Calculated properties

MACE-MPA-0 (machine-learned potential) run on VNbO5 (space group Cc, #9) finished: polycrystalline shear modulus in the Voigt-Reuss-Hill approximation = 54.18 GPa, Hill-averaged Young's modulus = 136.5 GPa
optB86b-vdW run on Fe4Mn3 (0001) (space group R-3m, #166), 5.6 Å slab (remark: doubtful) finished: E_vac − EF = 4.24 eV
GGA-PBEsol run on willemite-II Si3N4 (space group I-43d, #220), v_N⁰, supercell size: 28 atoms finished: average outward breathing displacement of the defect's nearest neighbours = -0.063 angstrom, maximum host-atom displacement = 0.078 angstrom
PBE0@PBE run on orthorhombic GeS (space group Pnma, #62), 2D sheet, 1L finished: computed band gap = 3.07 eV; vs lab value: GeS (Pnma): band gap = 1.6 eV (nanostructure, 60 layers, absorption edge)
r²SCAN run on AlIr (space group R-3m), (11-20) surface, 7.0 Å film (remark: doubtful: it includes the strain energy of another functional's geometry) finished: specific surface energy = 2.26 J/m²
GGA-PBEsol run on cristobalite-like BPO4 finished: lattice parameter a = 4.385 angstrom, c lattice constant = 6.674 angstrom, ρ = 2.738 g cm⁻³, nearest-neighbor distance averaged over all atoms = 1.478 angstrom, average distance from O to its 2 nearest neighbors = 1.502 angstrom; vs lab value: a = 4.33 Å (powder, X-ray diffraction), density = 2.81 g/cm³
GGA-PBEsol run on ScInN2 (space group P4/mmm), neutral In-on-Sc antisite, 32-atom cell, from the pure elements finished: formation energy E_f = 4.22 eV
PET-OMat-S (machine-learned potential) run on Zn2SiO4 (space group I-42d, #122), Sn_Si, 1 in every 4 substituted finished: ΔE_sub = 4.52 eV
PBEsol+U run on Ti4PbSrBa2O12 (space group Cm, #8) (remark: doubtful) finished: electron effective mass = 0.65 m0
MACE-MPA-0 (machine-learned potential) run on Li7NaB4O10 (space group P1, #1) finished: polycrystalline shear modulus in the Voigt-Reuss-Hill approximation = 26.45 GPa, Hill-averaged Young's modulus = 67.37 GPa, highest zone-center phonon frequency of the computed cell = 1339 cm-1, Hill-averaged Poisson ratio = 0.274, longitudinal acoustic velocity (polycrystalline average) = 6.351 km s⁻¹, polycrystalline transverse sound velocity = 3.546 km s⁻¹
GGA-PBEsol run on AlScO3 (space group R3c, #161), In_Al, 1 in every 8 substituted (remark: doubtful) finished: ΔE_sub = 4.40 eV
r2SCAN+D4 run on Ga, (0001)-cut slab, roughly 12 angstroms thick finished: density of states within about 0.2 eV of the Fermi energy = 0.440 states/eV per atom
optB88-vdW run on Bi2SSeTe (space group R3m) finished: computed band gap = 0.21 eV
GGA-PBEsol run on TaBiInSbO8 (space group Cm, #8) finished: heat of formation = -1.86 eV atom⁻¹
GGA-PBE run on ordered Si0.5Ge0.5 (space group Imm2, #44) finished: lattice parameter a = 3.963 angstrom, b-axis lattice constant = 3.965 angstrom, c lattice constant = 27.95 angstrom
GGA-PBE run on NbS2Cl2 (space group C2/m, #12), v_Nb⁰, supercell size: 30 atoms finished: maximum site-projected spin moment = 0.223 μ_B
GGA-PBE run on Ca4InBi (space group P4mm) finished: volume = 34.3 Å3/atom
GGA-PBE run on CsRbAu2Se2, (010) film, about 11 Å thick (on the ordered crystal's own axes), with Na for the outermost Rb finished: electron affinity χ = 2.83 eV
PBE+D3(BJ) run on BiSb5Te9 (space group Cm), sheet, 2 layers finished: electron affinity χ = 4.31 eV
PET-OMAD-S (machine-learned potential) run on OsMo (11-20) (space group P-6m2, #187), 6.9 Å slab finished: specific surface energy = 3.14 J/m²
LAK run on A15 GaMo3 (space group Pm-3n, #223), Mo_Ga⁰, in the gallium-rich limit, using a cell of 32 atoms (remark: doubtful: it includes the strain energy of another functional's geometry) finished: formation energy E_f = 2.05 eV
GGA-PBEsol run on Bi2O2Se (space group I4/mmm, #139) finished: lattice parameter a = 3.877 angstrom, c lattice constant = 12.15 angstrom, ρ = 9.618 g cm⁻³, nearest-neighbor distance averaged over all atoms = 2.506 angstrom, shortest interatomic distance = 2.317 angstrom; vs lab value: a = 3.891, c = 12.21 Å (quoted from Boller 1973)
optB86b-vdW run on FeS (space group Pnma), (001) surface, 11.1 Å film (remark: doubtful: it includes the strain energy of another functional's geometry) finished: specific surface energy = 0.92 J/m²
MACE-MPA-0+D3(BJ) (machine-learned potential) run on PtSiSe2TeS (space group Cm, #8), 2D sheet, 2 monolayers finished: cleavage energy = 0.50 J/m²
GGA-PBE run on BiSbO4 (010) (space group Cmmm, #65), 7.4 Å slab finished: nearest-neighbor distance averaged over all atoms = 2.063 angstrom, slab thickness d between the centres of the outermost atoms = 5.784 angstrom, shortest interatomic distance = 2.002 angstrom
GGA-PBEsol run on Ti3GeO8 (space group Pm, #6), v_O⁰ (site 4 of 8), supercell size: 24 atoms finished: average outward breathing displacement of the defect's nearest neighbours = 0.041 angstrom, maximum host-atom displacement = 1.204 angstrom
GGA-PBEsol run on Hf2ZrSeS5, neutral Hf-on-Zr antisite in a sheet, 36-atom cell, from the pure elements finished: formation energy E_f = -0.02 eV
AM05 run on NbZrN2 (11-20) (space group P-6m2, #187), 7.6 Å slab finished: E_vac − EF = 3.23 eV
GGA-PBEsol run on ordered Ga0.75Al0.25As (space group P-4m2, #115), Ge_Ga (site 1 of 2), +1% biaxial strain in the (001) plane, 1/12 doping finished: computed largest eigenvalue gap in the neighborhood of the Fermi level = 0.329 eV, computed E_LUMO − E_HOMO = 0.000 eV; vs lab value: Ga0.75Al0.25As (alloy, F-43m): band gap = 1.81 eV (film, 300 K, direct, reflectivity)
PET-MAD-S 1.6 (machine-learned potential) run on NbP (11-20) (space group P-6m2, #187), 8.3 Å slab finished: specific surface energy = 2.50 J/m²
PBE+D3(BJ) run on WTaS2Se2 (space group P3m1, #156) finished: density of states within about 0.4 eV of the Fermi energy = 0.354 states/eV per atom
GGA-PBE run on In8TeSeS6 (space group Cm, #8) finished: lattice parameter a = 10.06 angstrom, b-axis lattice constant = 8.167 angstrom, c lattice constant = 11.86 angstrom